| Crystal | Space group | System | Functional | Cell volume per atom [Å³ per atom] | experiment |
|---|---|---|---|---|---|
| Sb | P4/mmm | - | PW91 | 29.9 | Sb (R-3m): volume = 30.21 Å³/atom (299 K, diffraction) |
| Ge3Si | Pmn21, No. 31 | uniaxial strain ∥ [001]: +1.5% | MACE-MPA-0 (machine-learned potential) | 22.8 | - |
| 10H-SiC | P3m1, No. 156 | uniaxial strain ∥ [1-100]: +1% | GFN1-xTB (tight binding) | 11.4 | unstrained SiC (P3m1): volume = 10.34 Å³/atom (diffraction) |
| Ru2BiLaO6 | R32, No. 155 | - | MACE-MPA-0 (machine-learned potential) | 12.5 | - |
| GaScO3 | R32, No. 155 | biaxial ε∥ = +2.4%, (0001) plane | PBE | 11.3 | - |
| C11b WSi2 | - | uniaxial strain ∥ [100]: -1.5% | WC | 13.4 | unstrained WSi2 (I4/mmm): volume = 13.48 Å³/atom (diffraction) |
| Cd5Ga3 | Pmmm | - | PBEsol | 20.0 | - |
| ZnCd4Se5 | I-4m2, No. 119 | - | PBEsol | 27.0 | - |
| MoLiN2 | R3m, No. 160 | biaxial ε∥ = +2%, (10-10) plane | PBE | 10.0 | - |
| Ti2ZrHfS8 | P3m1, No. 156 | - | PBE+D3(BJ) | 19.9 | - |
| AlGaSc2O6 | P-6m2, No. 187 | uniaxial strain ∥ [0001]: +1.6% | PBEsol | 10.7 | - |
| NbTaN2 | Pmm2, No. 25 | at 15 GPa | LDA | 10.1 | - |